First-principles data

D0a Cu3Ti, -3% uniaxial strain along [010] | EAM (force field) (remark: without LO-TO splitting) | highest zone-center phonon frequency 289 cm⁻¹
wurtzite cadmium(II) oxide, +4.5% biaxial strain in the (10-10) plane, other dimensions held | vdW-DF3-opt2 (remark: without LO-TO splitting) | highest zone-center phonon frequency 387 cm⁻¹ [lab value: unstrained CdO (rocksalt, Fm-3m): highest zone-centre phonon 262 cm⁻¹ (infrared measurements)]
Nb3Sb [Pm-3n] | PET-OMAD-S (machine-learned potential) (remark: without LO-TO splitting) | highest zone-center phonon frequency 233 cm⁻¹ [lab value: highest zone-centre phonon 264.6 cm⁻¹ (single crystal, 33 K, Raman scattering)]
Sc2MnO [R3m] | r2SCAN meta-GGA (remark: without LO-TO splitting) | highest zone-center phonon frequency 383 cm⁻¹
Ta2SrK2O7 [I4/mmm], at 9 GPa | r2SCAN meta-GGA (remark: without LO-TO splitting) | highest zone-center phonon frequency 851 cm⁻¹
Ag2Cs2SeTe [P-6m2], on the lattice of Rb2Ag2SeTe | r2SCAN meta-GGA (remark: without LO-TO splitting) | highest zone-center phonon frequency 160 cm⁻¹
GaVF6 [R-3] | HSE12s (remark: without LO-TO splitting) | highest zone-center phonon frequency 690 cm⁻¹
Al2Ga2B3P7 [I-4m2] | PET-OMAD-S (machine-learned potential) (remark: without LO-TO splitting) | highest zone-center phonon frequency 658 cm⁻¹
Sn2ZrS3Se3 [P3m1], +1% biaxial strain in the (0001) plane, other dimensions held | PET-OMat-S+D3(BJ) (machine-learned potential) (remark: without LO-TO splitting) | highest zone-center phonon frequency 315 cm⁻¹
Ga2BaSi2 [P-3m1] | PET-OMat-S (machine-learned potential) (remark: without LO-TO splitting) | highest zone-center phonon frequency 262 cm⁻¹
CdPtW [P4/nmm] | DFT (PBEsol) (remark: without LO-TO splitting) | highest zone-center phonon frequency 216 cm⁻¹
AgYSSe [Cmm2], +0.75% uniaxial strain along [010] | r2SCAN+D3(BJ)-ATM (remark: without LO-TO splitting) | highest zone-center phonon frequency 304 cm⁻¹
Ga2Au2CaSr [P-3m1] | r2SCAN meta-GGA (remark: without LO-TO splitting) | highest zone-center phonon frequency 205 cm⁻¹
InGa2NSb2 [Imm2] | HSE06 hybrid DFT (remark: without LO-TO splitting) | highest zone-center phonon frequency 597 cm⁻¹
SrAs3 [C2/m], on the lattice of SrP3 | MACE-MPA-0 (machine-learned potential) (remark: without LO-TO splitting) | highest zone-center phonon frequency 240 cm⁻¹
Pd2Cl5F3 [Cm] | r2SCAN meta-GGA (remark: without LO-TO splitting) | highest zone-center phonon frequency 623 cm⁻¹